DFT results

r2SCAN+rVV10 run on VNa₂S₂F (P3̄m1) finished: cell volume per atom = 16 A^3/atom
HSE06 run on Lu₂(CN₂)₃ (lutetium carbodiimide) (R32) finished: cell volume per atom = 15 A^3/atom; vs experimental value: volume = 15.16 Å³/atom (293 K, diffraction)